Computed values

[r2SCAN meta-GGA] NiTaP [P6_3/mmc, no. 194]: volume = 13.2 Å³ per atom
[DFT (PBEsol)] AcCsF4 [P4/mmm, no. 123] (remark: without LO-TO splitting): highest zone-center phonon frequency = 349 cm⁻¹
[bond-order (force field)] ZnCdTe2 [Pmm2, no. 25], +2% equibiaxial strain in (001), other strain components zero (remark: without LO-TO splitting): highest zone-center phonon frequency = 225 cm⁻¹
[DFT (PBEsol)] Ag2CdGeS4 [I-4]: formation energy = -0.36 eV per atom
[PBEsol+D3(BJ)] AgLi2PO4 [I-42m, no. 121]: mean electron effective mass = 0.45 electron masses
[Stillinger-Weber (force field)] Zn4SSe3 [P3m1], at 4.5 GPa: volume = 20.9 Å³ per atom
[HSE06 hybrid DFT] Ti6Al2C [P-62m]: formation energy = -0.42 eV per atom
[r2SCAN meta-GGA] C40 TiSi2 [P6222]: lattice constant a = 4.707 Å, lattice constant c = 6.557 Å, density = 4.119 g/cm³, mean distance to the nearest neighbour = 2.563 Å [experiment: TiSi2 (Fddd): density 4.08 g/cm³ (X-ray density, X-ray diffraction); TiSi2 (P6422): a = 4.69, c = 6.49 Å (film, Bragg-Brentano X-ray diffraction)]
[r2SCAN50] ZrLiNO [P-6m2, no. 187]: calculated band gap = 5.50 eV
[r2SCAN+SOC] Sr2PbO4-type cadmium orthostannate, +2.4% equibiaxial strain in (100), other strain components zero: calculated smallest direct gap = 0.974 eV
[PBEsol+DMFT] AgRh2Y3 [P4/mmm, no. 123], (001)-plane biaxial strain: -1.5%: calculated band gap = 0.00 eV
[SOGGA] GaNi2Mg [P4/mmm, no. 123] (remark: without LO-TO splitting): highest zone-center phonon frequency = 358 cm⁻¹
[rev-vdW-DF2] Ge3As4 [Fd-3m, no. 227]: formation energy = 0.24 eV per atom
[DFT (PBEsol)] CaSrBaTeO6 [Cm, no. 8]: formation energy = -2.46 eV per atom
[AM05] Cr2NbC2 [R-3m, no. 166]: volume = 10.3 Å³ per atom
[PET-MAD-S 1.6 (machine-learned potential)] ZnHg4STe4 [Imm2]: bulk modulus = 44 GPa
[DFT (PBEsol)] CoW3 [Pm-3n, no. 223]: formation energy = 0.13 eV per atom
[DFT-LDA] Al2GaN3 [P6_3mc, no. 186]: calculated band gap = 3.37 eV [experiment: Al2GaN3 (alloy, P63mc): band gap 4.87 eV (film, optical transmittance and reflectance)]
[HLE17] W3MoO12 [Pm, no. 6], +1.6% equibiaxial strain in (001), other strain components zero: calculated band gap = 1.31 eV
[PBEsol+DMFT] Co5As [Cmmm, no. 65]: largest lasting moment of a d shell in the paramagnet = 0.630 μB, largest instantaneous moment of a d shell = 1.554 μB, mass enhancement of the quasiparticles = 1.951
[rev-vdW-DF2] MgBa [Imma, no. 74]: density of states within about 0.2 eV of the Fermi level = 0.963 states/eV per atom, mean Fermi velocity = 4.073 10⁵ m/s
[r2SCAN meta-GGA] Na2CaCl4 [Cmmm]: mean electron effective mass = 0.44 electron masses
[DFT (PBEsol)] CdK2SiTe4 [I-42m, no. 121], under +1.2% shear between [110] and [001] (remark: doubtful): static dielectric constant = 10.8
[HSE06 hybrid DFT] Ni2NbTa [P4/mmm, no. 123]: density of states within about 0.2 eV of the Fermi level = 0.688 states/eV per atom
[r2SCAN meta-GGA] AlBNP [Pmm2], -2.4% uniaxial strain along [001]: density of states within about 0.2 eV of the Fermi level = 0.146 states/eV per atom, Drude plasma energy (mean over directions) = 5.697 eV, resistivity times mean free path, ρλ (mean over directions) = 15.42 10⁻¹⁶ Ω m², energy relative to the unstrained cell = 4.273 meV/atom, uniaxial stress, positive in tension = -4.606 GPa
[rigid-ion Morse (force field)] calcia, +2% equibiaxial strain in (110), other strain components zero (remark: without LO-TO splitting): highest zone-center phonon frequency = 366 cm⁻¹ [experiment: unstrained CaO (Fm-3m): highest zone-centre phonon 311 cm⁻¹]
[PET-OMat-S (machine-learned potential)] Ta3Pt2 [Fmmm]: volume = 17.2 Å³ per atom
[HSE06 hybrid DFT] calcium dioxide [C2/c, no. 15], +2% strain applied along the [010] axis: calculated band gap = 5.31 eV
[PET-OMAD-S (machine-learned potential)] TlSe-type GaInSe2: volume = 24.6 Å³ per atom
[r2SCAN meta-GGA] BiAg2NaBr3Cl3 [P1, no. 1]: mean electronic relative permittivity = 3.951, long-wavelength refractive index (mean over directions) = 1.988
[r2SCAN+rVV10] PdFe4Nb [F-43m, no. 216]: density of states within about 0.2 eV of the Fermi level = 0.607 states/eV per atom, spin polarisation near the Fermi level = -38.13 %, largest spin moment on one atom = 2.611 μB
[DFT-LDA] In2CaTe4 [Cccm, no. 66]: hole mass (harmonic mean over directions) = 0.376 m_e